{"formula": "GeSi7", "sg": "P-4m2", "xc": "PBE0@PBE", "computed smallest direct gap [eV]": 1.830}
{"formula": "Al6Se5S", "sg": "P3m1", "xc": "HSE06+D3", "computed smallest direct gap [eV]": 3.174, "hole mass (harmonic mean over directions) [m_e]": 0.584}
{"formula": "Sc2InAl2N5", "sg": "P-1", "xc": "hybrid DFT (HSE06)", "computed smallest direct gap [eV]": 3.306}
{"formula": "SnPtS4", "sg": "C2/m", "xc": "M05-2X", "computed smallest direct gap [eV]": 4.596}
{"formula": "HfSnS4", "sg": "P-4m2", "xc": "DFT (PBEsol)", "computed smallest direct gap [eV]": 1.058}
{"formula": "Sr2Ca2AsBiO", "sg": "I4mm", "case": "-1.5% biaxial strain in the (110) plane", "xc": "DFT (r2SCAN)", "computed smallest direct gap [eV]": 1.260}
{"formula": "Ba5N2SeS", "sg": "Cm", "case": "in the Sr5N2SeS lattice", "xc": "RS-DDH", "computed smallest direct gap [eV]": 1.652}
{"formula": "C14H8S2", "sg": "P21/c", "xc": "GW (G0W0 from PBEsol)", "computed smallest direct gap [eV]": 4.275, "experimental value": "optical gap 3.25 eV (powder, absorption edge in diffuse reflectance)"}
{"formula": "Ba6SnO8", "sg": "Fm-3m", "xc": "optB86b-vdW", "computed smallest direct gap [eV]": 1.412}
{"formula": "InGaS3", "sg": "Cmc2_1", "case": "ε = +1% along [001], all other strain components zero", "xc": "HSE06+D3(BJ)", "computed smallest direct gap [eV]": 2.861, "experimental value": "unstrained InGaS3 (P61): band gap 2.73 eV (imaging spectroscopic ellipsometry)"}
{"formula": "1T-HfSe2", "case": "+1.5% uniaxial strain parallel to [0001]", "xc": "GLLB-SC", "computed smallest direct gap [eV]": 2.215, "experimental value": "unstrained HfSe2 (1T, P-3m1): smallest direct gap 2.02 eV (reflectivity)"}
{"formula": "Mg2TiSiN4", "sg": "Pmn2_1", "case": "(001) plane strained biaxially by +1.5%", "xc": "hybrid DFT (HSE06)", "computed smallest direct gap [eV]": 4.306, "energy relative to the unstrained cell [meV/atom]": 4.543, "mean in-plane stress, positive in tension [GPa]": 4.279}
{"formula": "wurtzite-stannite Cu2CdGeS4", "sg": "Pmn21", "case": "-0.5% biaxial strain in the (010) plane", "xc": "CAM-B3LYP", "computed smallest direct gap [eV]": 4.602, "experimental value": "unstrained Cu2CdGeS4 (orthorhombic, Pmn21): band gap 2.05 eV"}
{"formula": "BiCN2F", "sg": "Cmcm", "xc": "M05-2X", "computed smallest direct gap [eV]": 5.002}
{"formula": "C30H32N2O2", "sg": "P-1", "case": "at 2 GPa", "xc": "HSE06+D3(BJ)", "remark": "doubtful: the cell isn't fully relaxed", "computed smallest direct gap [eV]": 1.522}
{"formula": "YHfNO2", "sg": "I212121", "case": "at 5 GPa", "xc": "hybrid DFT (HSE06)", "computed smallest direct gap [eV]": 4.272, "hole mass (harmonic mean over directions) [m_e]": 0.970}
{"formula": "CaZn2O3", "sg": "Immm", "xc": "DSH", "computed smallest direct gap [eV]": 4.775}
{"formula": "XeF4", "sg": "I4/m", "case": "at 4 GPa", "xc": "rVV10", "computed smallest direct gap [eV]": 2.785}
{"formula": "CClF3", "sg": "Cmc2_1", "case": "at 4 GPa", "xc": "N12", "computed smallest direct gap [eV]": 6.969}
{"formula": "Na3AlF6", "sg": "I4/mmm", "case": "at 20 GPa", "xc": "MS-PBEl", "computed smallest direct gap [eV]": 6.654}
{"formula": "CuAsSe", "sg": "Pbcn", "xc": "SOGGA11-X", "computed smallest direct gap [eV]": 2.213}
{"formula": "LaLiCdAs2", "sg": "P3m1", "case": "(0001) plane strained biaxially by +0.75%", "xc": "hybrid DFT (HSE06)", "computed smallest direct gap [eV]": 1.540, "hole mass (harmonic mean over directions) [m_e]": 0.226, "energy relative to the unstrained cell [meV/atom]": 0.998, "mean in-plane stress, positive in tension [GPa]": 0.881}
{"formula": "Ba4CaO5", "sg": "I4/m", "case": "in the Sr4CaO5 lattice", "xc": "DFT (r2SCAN)", "computed smallest direct gap [eV]": 2.417}
{"formula": "chalcopyrite LiInSe2", "sg": "I-42d", "xc": "hybrid DFT (HSE06)", "computed smallest direct gap [eV]": 2.610, "hole mass (harmonic mean over directions) [m_e]": 0.538, "experimental value": "LiInSe2 (Pna21): band gap 2.83 eV (300 K, UV-vis-NIR transmission)"}